First-principles data

crystal	space group	system	method	remark	result	lab value
ZrN	P63/mmc	+2.25% biaxial strain in the (10-10) plane	DFT-PBE	-	atomic volume 12.5 Å3/atom	unstrained ZrN (Fm-3m): volume = 11.99 Å³/atom (diffraction)
GeS	R3m	-	DFT-PBE	-	shear modulus (VRH average) 27.82 GPa; aggregate Young's modulus Y (VRH) 67.53 GPa; elastic stiffness c11 105.5 GPa; elastic stiffness c12 28.56 GPa; elastic stiffness c13 24.19 GPa	-
rhombohedral InAlBi2	R3m	+1.6% biaxial strain parallel to (0001), zero out-of-plane strain	DFT-PBEsol	doubtful	mean density of states in a window of roughly ±0.2 eV centred on EF 0.050 states/eV per atom	-
VSe2	-	sheet	DFT-PBE	-	mean density of states in a window of roughly ±0.2 eV centred on EF 0.500 states/eV per atom; spin polarization near the Fermi level -12.37 %; highest spin moment of any atom 0.671 μB	-
Ta2W3CN4	Amm2	+0.5% uniaxial strain along [001]	revPBE	-	mean density of states in a window of roughly ±0.2 eV centred on EF 0.328 states/eV per atom	-
trigonal GaAlSb2	P3m1	-	PET-OMat-S (machine-learned potential)	-	atomic volume 30.1 Å3/atom	-
orthorhombic V2SiO5	Cmc21	-	PBE+U	-	E_f -2.70 eV per atom	-
monoclinic HfTiSi2	P21/m	-	DFT-PBE	-	mean density of states in a window of roughly ±0.2 eV centred on EF 0.283 states/eV per atom	-
Na3Fe2ZnF9	P4/mmm	-	PBE+U	-	highest spin moment of any atom 3.780 μB	-
β-quartz silica	-	-	DFT-PBEsol	-	computed smallest valence-to-conduction band gap at the same k-point 5.929 eV	SiO2 (P42/mnm): optical gap = 8.75 eV (single crystal, 290 K, optical absorption threshold)
tetragonal Sr2TiMnO6	P4/mmm	-1% strain applied along the [100] axis	LAK	not the ground state	highest spin moment of any atom 2.696 μB	-
orthorhombic scandium tantalate (ScTaO4)	Cmc21	at p = 10 GPa	DFT-PBEsol	-	atomic volume 11.6 Å3/atom	-